Compound & Space group & System & Functional & Result & experimental value \\
\hline
Nb₂Ta₂HfN₅ & #139 & - & r2SCAN & volume 10.9 Å^3/atom & - \\
Ta₄ZrC₅ & #166 & - & PBEsol & DOS near E_F (about ±0.2 eV) 0.280 states/eV per atom & - \\
Li2Al2Se3Te & C2 & - & PET-MAD-S 1.6+D3(BJ) (machine-learned potential) & bulk modulus B_0 38 GPa & - \\
wurtzite ZnS & - & +2.25% [0001] uniaxial strain & PBEsol & length of lattice vector a 3.763 Å; lattice parameter c 6.351 Å; mass density 4.154 g/cm^3; mean nearest-neighbor separation 2.326 Å; minimum distance from Zn to its nearest neighbors 2.326 Å; longest Zn bond length in the first coordination shell 2.346 Å & unstrained ZnS (wurtzite 2H, P63mc): a = 3.81, c = 6.24 Å, density = 4.09 g/cm³ (X-ray density) \\
rutile HfO₂ & #136 & 6 GPa & CHGNet 0.3.0 (machine-learned potential) & volume 12.4 Å^3/atom & HfO2 (P21/c) at ambient pressure: volume = 11.53 Å³/atom (diffraction) \\
ordered Sc₀.₅In₀.₅N & #123 & - & LDA & calculated E_g^dir 1.014 eV & - \\
ordered Ge₀.₅Si₀.₅O₂ & #4 & (001) biaxial strain, ε = -0.75% & B3LYP & calculated bandgap energy 6.09 eV & - \\
L10 ZnPt & - & (001) biaxial strain, ε = -1% & PBE & length of lattice vector a 2.848 Å; lattice parameter c 3.585 Å; mass density 14.87 g/cm^3; mean nearest-neighbor separation 2.696 Å; minimum distance from Pt to its nearest neighbors 2.696 Å; longest Pt bond length in the first coordination shell 2.848 Å & unstrained ZnPt (P4/mmm): a = 2.864, c = 3.51 Å (diffraction) \\
PbCdGeS4 & I-4 & - & PET-MAD-S 1.6 (machine-learned potential) & elastic constant C11 44.70 GPa; elastic constant C12 20.11 GPa; elastic constant C13 16.23 GPa; elastic constant C33 21.19 GPa; elastic constant C44 2.21 GPa & - \\
AlRbPBr & #9 & (100) biaxial strain, ε = +0.5% & PBEsol & length of lattice vector a 7.580 Å; b-axis lattice constant 12.09 Å; lattice parameter c 5.932 Å; mass density 2.960 g/cm^3; mean nearest-neighbor separation 2.653 Å; minimum distance from Rb to its nearest neighbors 3.502 Å & - \\
Mo₃WS₄Se₄ & #6 & - & HSE06@PBE & calculated bandgap energy 1.18 eV & - \\
CsGeI₂Br & #123 & - & HSE06@PBE & calculated E_g^dir 1.051 eV & - \\
ordered Sn₀.₂₅Ge₁.₇₅C & #8 & - & PBE & calculated bandgap energy 0.00 eV & - \\
ordered Si₀.₅Ge₀.₅ & #156 & +1.2% [112̄0] uniaxial strain & PET-OMat-S (machine-learned potential) & lowest zone-center optical phonon frequency (negative if imaginary) 57.82 cm-1 & - \\
ordered GaSb₀.₅As₀.₅ & #160 & - & PET-OMat-S (machine-learned potential) & heat of formation -0.21 eV per atom & - \\
Li2TaNbO6 & R-3 & +1.6% uniaxial strain along [0001] & LDA & length of lattice vector a 5.076 Å; lattice parameter c 13.86 Å; mass density 6.183 g/cm^3; mean nearest-neighbor separation 1.954 Å; minimum distance from Nb to its nearest neighbors 1.971 Å; longest Nb bond length in the first coordination shell 1.971 Å & - \\